GaNi2Co3Mn2 (space group P4mm, #99) | r2SCAN | calculated density 8.33 g/cm3 | energy relative to competing phases 61 meV atom⁻¹ | energy of cohesion 4.29 eV/atom | DOS(EF) 0.47 per eV per atom
zinc tetracyanoplatinate (space group P42/mcm, #132) | HSE06 | calculated minimum vertical gap between the valence and conduction bands 5.58 eV
LiFe2F6 (space group P42nm) | r2SCAN+U | average volume per atom 11.2 A^3/atom; vs expt.: volume = 11.34 Å³/atom (diffraction)
TiFe (space group Pm-3m) | r2SCAN | average volume per atom 12.7 A^3/atom; vs expt.: volume = 13.18 Å³/atom (diffraction)